{"compound": "TiV3O8", "space_group": "No. 8", "method": "PET-OMat-S (machine-learned potential)", "mean atomic volume [Å3/atom]": 12}
{"compound": "MoCrO5S", "space_group": "No. 6", "method": "PBE+D3(BJ)", "mean atomic volume [Å3/atom]": 17}
{"compound": "Na4MnNiCl8", "space_group": "No. 10", "method": "DFT-PBE", "mean atomic volume [Å3/atom]": 23}
{"compound": "PbS2", "space_group": "I4/mcm", "method": "PET-MAD-S 1.6 (machine-learned potential)", "mean atomic volume [Å3/atom]": 24}
{"compound": "ZnCd4S4Te", "space_group": "No. 119", "method": "AM05", "remark": "doubtful: the pseudopotential, basis or grid may have caused an error", "mean atomic volume [Å3/atom]": 26}
{"compound": "SeS (selenium monosulfide)", "space_group": "No. 123", "method": "PBEsol+D3(BJ)", "mean atomic volume [Å3/atom]": 18}
{"compound": "CoCuAl2", "space_group": "P4/mmm", "method": "MACE-MPA-0 (machine-learned potential)", "mean atomic volume [Å3/atom]": 12}
{"compound": "Nb2Se3", "space_group": "P21/m", "method": "DFT-PBE", "mean atomic volume [Å3/atom]": 21, "experiment": "volume = 20.02 Å³/atom (diffraction)"}